At the PET-OMAD-S (machine-learned potential) level, a sheet of PtSe2 (on the lattice of HfSe2) (remark: without LO-TO splitting) shows a top zone-centre optical mode of 237 cm-1.

At the vdW-DF-cx level, Cu2V3S6Te (P-62m) (remark: without LO-TO splitting) shows a top zone-centre optical mode of 494 cm-1.

According to Stillinger-Weber (force field), HgZnTe2 (R3m) (remark: without LO-TO splitting) has a top zone-centre optical mode of 266 cm-1.

At the SevenNet-0+D3(BJ) (machine-learned potential) level, SiO2 (I41/amd) (-2.4% uniaxial strain along [100]) (remark: without LO-TO splitting) shows a top zone-centre optical mode of 981 cm-1. Experimentally, unstrained SiO2 (rutile (stishovite), P42/mnm) has a highest zone-centre phonon of 967 cm⁻¹ (Raman scattering).

At the GGA-PBE level, iridium silicide (Ir3Si) (Pm-3m) (on the lattice of Ni3Si) (remark: without LO-TO splitting) shows a top zone-centre optical mode of 407 cm-1.

At the DFT-LDA level, Zn2SbI (P3m1) (remark: without LO-TO splitting) shows a top zone-centre optical mode of 225 cm-1.

At the PET-MAD-S 1.6 (machine-learned potential) level, Al4Sb3As (P3m1) (remark: without LO-TO splitting) shows a top zone-centre optical mode of 352 cm-1.

At the GGA-PBEsol level, indium gallium nitride (InGaN2) (P3m1) (-1% biaxial strain in the (10-10) plane) (remark: without LO-TO splitting) shows a top zone-centre optical mode of 658 cm-1.